First-principles data

Al2GaRu3 (space group Cmmm) | r²SCAN | lattice parameter a 4.222 angstrom | lattice parameter b 12.68 angstrom | unit cell dimension c 2.988 angstrom
IrO2 (space group P42/mnm), Sc substituting for Ir, 1 in 8 | r²SCAN | lattice parameter a 4.523 angstrom | unit cell dimension c 3.162 angstrom | average bond length at the dopant site (6 nearest neighbors) 2.049 angstrom | relative change in mean atomic volume 1.564 %
InNb4C2Se (space group P-6m2) | r²SCAN | lattice parameter a 3.276 angstrom | unit cell dimension c 13.17 angstrom | mass per unit volume 7.996 g cm⁻³ | mean nearest-neighbour (NN) spacing 2.369 angstrom | separation of the closest pair of atoms 2.192 angstrom
Ba4SbBr5 (space group C2/m) | HSE06 | lattice parameter a 19.89 angstrom | lattice parameter b 4.993 angstrom | unit cell dimension c 8.551 angstrom | mass per unit volume 4.329 g cm⁻³ | mean nearest-neighbour (NN) spacing 3.279 angstrom | β angle of the conventional unit cell 104.8 deg
AgNCO (space group P21/m), In substitutional on Ag, 1 in every 8 substituted | rVV10 | lattice parameter a 3.289 angstrom | lattice parameter b 6.733 angstrom | unit cell dimension c 5.630 angstrom | average bond length at the dopant site (2 nearest neighbors) 2.696 angstrom | relative change in mean atomic volume 3.277 %
SnGeSeTe (space group P3m1), P substitutional on Se (site 2 of 3), 1 in every 9 substituted | r²SCAN | lattice parameter a 4.213 angstrom | unit cell dimension c 21.63 angstrom | average bond length at the dopant site (6 nearest neighbors) 2.732 angstrom | relative change in mean atomic volume -1.316 %
hexagonal chromium disilicide, Ta substitutional on Cr, 1 in every 9 substituted | r²SCAN | lattice parameter a 4.427 angstrom | unit cell dimension c 6.339 angstrom | average bond length at the dopant site (10 nearest neighbors) 2.574 angstrom | relative change in mean atomic volume 3.166 %
Bi2Sr2O5 (space group Pnma) | r²SCAN | lattice parameter a 14.38 angstrom | lattice parameter b 6.199 angstrom | unit cell dimension c 7.677 angstrom | mass per unit volume 6.536 g cm⁻³ | mean nearest-neighbour (NN) spacing 2.170 angstrom | average distance between Sr and its 6 nearest neighbours 2.570 angstrom; vs lab value: a = 14.293, b = 6.172, c = 7.651 Å (XRD, on the paper's own axes); Bi2Sr2O5 (phase not stated): density = 6.628 g/cm³ (from XRD lattice parameters)
Sn2Ge2SSe3 (space group Cm) | r²SCAN | lattice parameter a 6.960 angstrom | lattice parameter b 4.021 angstrom | unit cell dimension c 14.61 angstrom | mass per unit volume 5.360 g cm⁻³ | mean nearest-neighbour (NN) spacing 2.707 angstrom | average distance between S and its 6 nearest neighbours 2.893 angstrom
FeLiCsS2 (space group Cmme), Br substitutional on S, 1 in every 12 substituted | r²SCAN | lattice parameter a 5.769 angstrom | lattice parameter b 14.06 angstrom | unit cell dimension c 5.894 angstrom | average bond length at the dopant site (4 nearest neighbors) 2.744 angstrom | relative change in mean atomic volume 2.300 %
Ga4Au7Y3 (space group P-1) | r²SCAN | lattice parameter a 4.349 angstrom | lattice parameter b 8.391 angstrom | unit cell dimension c 8.488 angstrom
TcCs2F6 (space group P-3m1) | r²SCAN | lattice parameter a 6.245 angstrom | unit cell dimension c 4.981 angstrom; vs lab value: a = 6.24, c = 4.98 Å (200 K, diffraction)